| crystal | space group | case | functional | remark | B_0 [GPa] | observed |
|---|---|---|---|---|---|---|
| rhombohedral Ga2Au2Ni3 | R-3m, No. 166 | - | PBEsol | - | 163 | - |
| Ga3AlBAs5 | R3m | - | PBEsol | - | 77 | - |
| cubic AgZn2S4 | Fd-3m, No. 227 | - | SevenNet-0 (machine-learned potential) | - | 64 | - |
| monoclinic Cd2RbKSb2Cl12 | C2, No. 5 | - | PET-OMat-S (machine-learned potential) | - | 13 | - |
| rhombohedral Ag3Pt4 | R3, No. 146 | - | EAM (force field) | - | 223 | - |
| rock salt silver chloride | Fm-3m, No. 225 | - | vdW-DF2 | - | 49 | bulk modulus = 44 GPa |
| orthorhombic FeAg2GeSe4 | Pmn21, No. 31 | - | SevenNet-0 (machine-learned potential) | not the ground state | 35 | - |
| trigonal IrMnLiO6 | P-31c, No. 163 | - | PET-OMat-S (machine-learned potential) | - | 57 | - |
| rhombohedral GaLiPdBa | R3m, No. 160 | - | PBEsol | - | 43 | - |
| rhombohedral Cr2Ti2HfN5 | R-3m, No. 166 | - | PET-OMat-S (machine-learned potential) | not the ground state | 226 | - |
| orthorhombic AlIn3YN5 | Imm2, No. 44 | - | r2SCAN | - | 144 | - |
| orthorhombic Co6TaHf2Sc3 | Cmmm, No. 65 | - | r2SCAN | - | 135 | - |
| Pb3CdSe4 | I4/mmm | - | PBEsol | - | 56 | - |
| monoclinic CdPd2 | C2/m, No. 12 | - | PET-OMat-S (machine-learned potential) | - | 124 | - |
| tetragonal Sc2Ba2O5 | P4/mmm, No. 123 | under 20 GPa | rigid-ion Morse (force field) | - | 205 | - |
| MnFe5 | Amm2 | - | PET-OMat-S (machine-learned potential) | - | 213 | - |
| monoclinic TaNb2C2 | C2/c, No. 15 | - | PBEsol | - | 251 | - |
| orthorhombic NiPt2Co2 | Imm2, No. 44 | - | EAM (force field) | - | 202 | - |
| cubic Hf4Se | Pm-3m, No. 221 | - | PBEsol | - | 124 | - |
| Mg4La2PtCd | Amm2 | - | PBEsol | - | 53 | - |
| rhombohedral Al5In2As6P | R3m, No. 160 | - | MACE-MPA-0 (machine-learned potential) | - | 73 | - |
| trigonal Al5GaAs4Sb2 | P3m1, No. 156 | - | PBEsol | - | 63 | - |
| Pd3Ag2Sb | Cmmm | - | PET-OMat-S (machine-learned potential) | - | 116 | - |
| orthorhombic PbRb2Sb2 | Ibam, No. 72 | - | r2SCAN | - | 14 | - |
| rhombohedral Cu12Si5 | R32, No. 155 | - | PET-OMat-S (machine-learned potential) | - | 132 | - |
| rhombohedral In4HgAs4Te | R3m, No. 160 | - | MACE-MPA-0+D3(BJ) (machine-learned potential) | - | 54 | - |
| tetragonal Zn2Ni4RuCoC2 | I4/mmm, No. 139 | - | r2SCAN | - | 227 | - |
| orthorhombic Sn7Gd3 | Cmmm, No. 65 | - | PBEsol | - | 64 | - |
| monoclinic Ni2Pt5Co2Pd | P2/m, No. 10 | - | r2SCAN | - | 223 | - |
| cubic PdZr3 | Pm-3n, No. 223 | - | HISS | - | 124 | - |
| cubic GaNiIrMg | F-43m, No. 216 | - | vdW-DF-C09 | - | 172 | - |
| orthorhombic CoMoTi4 | Cmmm, No. 65 | - | EAM (force field) | - | 130 | - |